Computed values

| Formula | Symmetry | Case | Functional | Remark | Result | lab value |
|---|---|---|---|---|---|---|
| MnRhP | P4/nmm | - | r2SCAN+rVV10 | - | maximum on-site magnetic moment 2.54 Bohr magnetons; spontaneous magnetization 0.00 T; absolute spin polarisation at the Fermi level 0.0 %; magnetic energy difference ΔE = E_other − EFM (lowest-energy other order) -50.2 meV per magnetic atom | MnRhP (P-62m): saturation moment per atom 1.067 μB (single crystal, 2 K, SQUID magnetometry) |
| S5SnTi2 | P21/m | - | r2SCAN+rVV10 | - | calculated energy gap 0.4 eV | - |
| CrF6FeLi | Cmmm | - | r2SCAN+U | - | formation energy per atom -2.9 eV per atom | - |
| B2LaO6Sc | R-3 | without spin polarization | r²SCAN | - | theoretical density 4.24 g/cc; E_coh per atom 7.03 eV per atom | - |
| HgI2 | Cmc21 | scheme: MBD-FI, parts: molecules | PBE+MBD-FI | - | V_atom (PBE+MBD-FI) 42.32 Å³/atom; E_latt (PBE+MBD-FI) 64.2 kJ mol⁻¹ | volume 40.75 Å³/atom (diffraction) |
| Ba2CrF6 | I4/mmm | - | r2SCAN+U | the magnetic order is undecided | maximum on-site magnetic moment 3.08 Bohr magnetons; spontaneous magnetization 0.33 T; magnetic energy difference ΔE = E_other − EFM (lowest-energy other order) 0.0 meV per magnetic atom | - |
| BeF3O2P | Ima2 | - | DD-r2SCANH | - | calculated energy gap 12.4 eV | - |
| LiO6RbSb2 | P-31m | - | r²SCAN | - | calculated direct band gap 4.09 eV | - |
| As7LiRb2 | Cm | - | HSEsol | - | formation energy per atom -0.3 eV per atom | - |
| FeLi3S4 | I-42m | - | PBE | - | atomic volume 20 Å³/atom | - |
| BPdRh2Sc | Pmma | - | r²SCAN | - | theoretical density 8.75 g/cc; ΔE vs. competing phases -3 meV/atom; E_coh per atom 5.83 eV per atom; total DOS at the Fermi energy 0.03 per eV per atom | - |
| GdNaP4Ru4 | P4/mmm | - | r²SCAN | - | maximum on-site magnetic moment 7.05 Bohr magnetons; spontaneous magnetization 0.00 T; absolute spin polarisation at the Fermi level 0.0 %; magnetic energy difference ΔE = E_other − EFM (lowest-energy other order) -2 meV per magnetic atom | - |
| zincblende germanium carbide | - | - | r²SCAN | - | calculated energy gap 1.9 eV | - |
| CaNi2AlO6 | C2 | - | r2SCAN+rVV10 | - | atomic volume 11 Å³/atom | - |
| HgNa2S4Sn | I-4 | - | r²SCAN | - | theoretical density 3.80 g/cc; ΔE vs. competing phases 36 meV/atom; E_coh per atom 3.01 eV per atom | - |
| Mn2Hf3Ta2O13 | C2/m | - | PBE | - | net spin moment 0.0 μ_B/atom | - |